WC gives Os4HgPb (P-6m2) a calculated electronic band gap of 0.00 eV.
Experimentally, CdS (hexagonal, P63mc) has an electron mass of 0.21 m_e. LDA predicts that CdS (#156) has a CBM effective mass of 0.09 m_e.
Measurements on unstrained Fe0.5Pd0.5 (alloy, Fm-3m) find a saturation moment per atom of 1.604 μB. r2SCAN+rVV10 predicts that PdFe (P4/mmm) (on the lattice of NiFe) has a magnetization M of 1.60 μ_B/atom.
PBE gives SrPbHfTiO6 (I-4) an average volume per atom of 13.2 Å³ per atom.